First-principles data

Task: estimate the CHGNet 0.3.0 (machine-learned potential) result for NbGdO4 (I41/a) (+2.4% (001) biaxial strain).
Answer: energy relative to the unstrained cell 9.958 meV/atom and mean in-plane stress, positive in tension 4.901 GPa

Q: What does DFT (PBEsol) give for Zn5Cu (Cmmm)?
A: The reflectance at 589 nm is 84.91 %, the refractive index at 589 nm is 1.352, the extinction coefficient at 589 nm is 5.505, the refractive index at 193 nm is 0.426 and the extinction coefficient at 193 nm is 1.943.

Q: What does DFT (PBEsol) give for In3AuPt (P2/m)?
A: The formation energy is -0.31 eV per atom.

Q: What does r2SCAN+rVV10 give for SnGe3Se3Te (Pm) (+1.2% (001) biaxial strain)?
A: The lattice constant a is 4.782 Å, the lattice constant b is 3.996 Å, the lattice constant c is 11.04 Å, the density is 5.516 g/cm³, the mean distance to the nearest neighbour is 2.620 Å and the shortest distance from Sn to its first shell of neighbours is 2.772 Å.

Q: What does DFT-LDA give for BiSc4Se3 (I4/mmm) (remark: doubtful: it includes the strain energy of another functional's geometry)?
A: The formation energy is -1.40 eV per atom.

Q: What does SevenNet-l3i5 (machine-learned potential) give for Pb3Sn2Si3 (Amm2)?
A: The formation energy is 0.32 eV per atom.

Experimentally, unstrained S (native sulfur, Fddd) has a band gap of 2.6 eV (approximate).
Q: What does mTASK give for S (P3221) (+0.5% strain applied along the [0001] axis)?
A: The calculated band gap is 3.35 eV.

Q: What does HSEsol give for WV2Ge2 (P4/mbm)?
A: The calculated band gap is 0.00 eV.

Q: What does DFT (PBEsol) give for Mo3Zn (Pm-3n)?
A: The Poisson's ratio (Hill average) is 0.300, the longitudinal speed of sound in a polycrystal is 6.289 km/s, the transverse speed of sound in a polycrystal is 3.358 km/s and the elastic Debye temperature is 455.9 K.

Task: estimate the r2SCAN+D3(BJ) result for C18H16O2 (P21/c).
Answer: mean distance from the O site to its 2 nearest neighbours 1.374 Å

Task: estimate the r2SCAN meta-GGA result for Hf2ZrTiN4 (C2/m).
Answer: density of states within about 0.2 eV of the Fermi level 0.363 states/eV per atom

Task: estimate the HSE12s result for Al2In6O (Fm-3m) (using the Y6Al2O cell parameters).
Answer: calculated band gap 0.00 eV

Task: estimate the r2SCAN meta-GGA result for GaBiO (R-3m).
Answer: volume 18.3 Å³ per atom

Measurements on SiI4 (Pa-3) find a volume of 42.98 Å³/atom (diffraction).
Task: estimate the rev-vdW-DF2 result for SiI4 (I-42m).
Answer: volume 43.0 Å³ per atom

Task: estimate the OFR2 result for AlLi2BSe4 (I-4).
Answer: electron effective mass 0.43 electron masses

Task: estimate the DFT (PBEsol) result for Mg3MoO6 (C2/m).
Answer: formation energy -2.46 eV per atom